ZrV2O7 (Pa-3): calculated and measured properties

Lattice constant a
- experiment: 8.779 Å (300 K, synchrotron X-ray powder diffraction)
- experiment: 8.77 Å (cubic, ceramic, 298 K, 1x1x1 cubic subcell of 3x3x3 superstructure, powder XRD Rietveld refinement)
- experiment: 8.752 Å (cubic, ceramic, 298 K, X-ray diffraction)
- experiment: 8.76 Å
- calculated, r2SCAN: 8.914 Å
- calculated, HSE06: 8.888 Å

Band gap
- experiment: 2.05 eV (optical gap, ceramic, 298 K, UV-vis absorption)
- calculated, DD-r2SCANH with spin-orbit coupling: 5.17 eV
- calculated, DD-RSH-CAM with spin-orbit coupling: 5.94 eV
- calculated, GW (G₀W₀@r2SCAN): 4.65 eV
- calculated, HSE06: 4.14 eV
- calculated, r2SCAN: 2.98 eV
- calculated, G0W0 with spin-orbit coupling: 4.65 eV
- calculated, r2SCAN+U: 3.01 eV
- calculated, GLLB-SC: 4.49 eV

Density
- experiment: 3.0223 g/cm³ (cubic, ceramic, 300 K, XRD Rietveld refinement)
- calculated, r2SCAN: 2.86 g/cm³
- calculated, HSE06: 2.88 g/cm³
- calculated, r2SCAN+U: 2.86 g/cm³